First-principles data

Within r2SCAN+rVV10, YInPb2O7 [Imma] is found to have a calculated smallest direct gap of 0.719 eV.
CoFeSi [Pnma, #62] (at 7.5 GPa) was studied in PBEsol, where its volume equals 10.0 Å³/atom.
Within MACE-MPA-0 (machine-learned potential), BiBa₂AsO₆ [R3̄, #148] (on the lattice of Ba2BiSbO6) is found to have an elastic constant C44 of 42.89 GPa, a Poisson's ratio (Hill average) of 0.274, a longitudinal speed of sound in a polycrystal of 4.493 km/s, a transverse speed of sound in a polycrystal of 2.509 km/s and an elastic Debye temperature of 327.9 K.
BaNiPb3 [I4mm] was studied in PET-OMat-S (machine-learned potential), where its bulk modulus equals 45 GPa.
CuNi₆Os [P4/mmm, #123] was studied in r2SCAN+rVV10, where its volume equals 10.9 Å³/atom.
Within HSE06, chalcostibite copper antimony disulphide (-2.4% uniaxial strain along [010]) is found to have a calculated band gap of 1.75 eV. As measured, CuSbS2 (Pnma) has a band gap of 1.5 eV (direct, p-type).
Within r2SCAN, CuAuBa₂As₂ [P6̄m2, #187] (at 4 GPa) is found to have a calculated band gap of 0.00 eV.
Within B1WC, strontium pyrotantalate [C2/m, #12] is found to have a calculated smallest direct gap of 6.108 eV. In experiments on Sr2Ta2O7 (Cmcm), the band gap is 4.6 eV.
Within MS2, KH₂PO₃Te [Cm, #8] is found to have a calculated smallest direct gap of 3.660 eV.
Within r2SCAN, Bi₂AsSeCl [I4̄m2, #119] (at 2 GPa) is found to have a lattice constant a of 4.538 Å, a lattice constant c of 13.09 Å, a density of 7.485 g/cm³, a mean distance to the nearest neighbour of 2.971 Å, a shortest distance from Se to its first shell of neighbours of 3.586 Å and a longest distance from Se to its first shell of neighbours of 3.981 Å.
Hf2VWC4 [C2/m] was studied in PBEsol, where its density of states within about 0.2 eV of the Fermi level equals 0.359 states/eV per atom.
GaAuBa [Pnma, #62] (on the lattice of CaAuGa) was studied in r2SCAN, where its density of states within about 0.4 eV of the Fermi level equals 0.401 states/eV per atom.
Within r2SCAN, cyclohexasulfur (elemental sulfur) (+2.25% biaxial strain in the (0001) plane, other dimensions held) is found to have a hole mass (harmonic mean over directions) of 2.887 m_e.
Within r2SCAN, Al₃Ga₃Sb₂PAs₃ [Cm, #8] (+3% uniaxial strain along [100], other dimensions held) is found to have a calculated smallest direct gap of 1.313 eV.
PbMg2As2O8 [R-3] was studied in HSE06, where its volume equals 12.5 Å³/atom.
Cu₃PdMg₄ [P4/mmm, #123] was studied in PBEsol, where its density of states within about 0.2 eV of the Fermi level equals 0.314 states/eV per atom.
Ga₂Rh₂ZrHfMg₂ [P4̄m2, #115] (P-4m2 order with 33% unlike pairs) was studied in HSE06, where its density of states within about 0.4 eV of the Fermi level equals 0.292 states/eV per atom.
Within PBEsol+DMFT, Zr3CrSi4C8 [P1] is found to have a largest lasting moment of a d shell in the paramagnet of 0.589 μB, a largest instantaneous moment of a d shell of 1.976 μB and a mass enhancement of the quasiparticles of 1.259.
Within AM05, Ti₃Ge [Pm3̄n, #223] is found to have a volume of 15.5 Å³/atom.
Zr3Rh2PdAlIn2 [Amm2] (-2% biaxial strain in the (001) plane) was studied in r2SCAN (remark: doubtful), where its energy relative to the unstrained cell equals 9.622 meV/atom.
Within PBEsol, Cu₅Ru₃Nb₈ [P4mm, #99] is found to have a volume of 15.1 Å³/atom.
C6H5N3OS [P21] (at 6 GPa) was studied in rVV10, where its volume equals 8.5 Å³/atom. In the lab, C6H5N3OS (P21) at ambient pressure shows a volume of 10.86 Å³/atom (diffraction).
SnZrCu₄Se₆ [Cm, #8] was studied in HSE06, where its calculated smallest direct gap equals 0.650 eV.
Within HSE06, AuIn₃Sb₄ [P4/mmm, #123] is found to have a density of states within about 0.2 eV of the Fermi level of 0.453 states/eV per atom.